formula & space group & system & functional & remark & result & experiment \\
\hline
WMo2Si6 & C222, no. 21 & uniaxial strain ε = -1.6% along [001] & r²SCAN & - & energy relative to the unstrained cell 4.258 meV/atom; uniaxial stress, positive in tension -6.403 GPa & - \\
theta-CuGa2 & P4/mmm, no. 123 & - & r²SCAN & - & density of states within about 0.2 eV of the Fermi level 0.244 states/eV per atom; mean Fermi velocity 11.12 10⁵ m/s & - \\
TiO2 & P6222, no. 180 & (10-10) plane strained biaxially by +1% & optB88-vdW & doubtful & hole mass (harmonic mean over directions) 1.704 m_e & unstrained TiO2 (anatase, I41/amd): hole mass 0.8 m_e \\
NiIn2TiO6 & P-6m2, no. 187 & - & LDA & - & density of states within about 0.2 eV of the Fermi level 0.147 states/eV per atom & - \\
B2 AuZn & Pm-3m & - & vdW-DF-cx & - & volume 15.1 Å³/atom & volume 16.23 Å³/atom (diffraction) \\
W2MoSi6 & C2/m, no. 12 & (001) plane strained biaxially by +0.5% & GGA-PBEsol & - & energy relative to the unstrained cell 1.075 meV/atom; mean in-plane stress, positive in tension 2.668 GPa & - \\
Sc2ZrAs2S2 & Pmmm, no. 47 & (010) plane strained biaxially by -3% & SevenNet-l3i5 (machine-learned potential) & - & volume 20.6 Å³/atom & - \\
PtNiGeSi & P21, no. 4 & (100) plane strained biaxially by +1% & GGA-PBEsol & - & longest distance from Ge to its first shell of neighbours 2.936 Å; strain normal to the (100) plane -1.300 % & - \\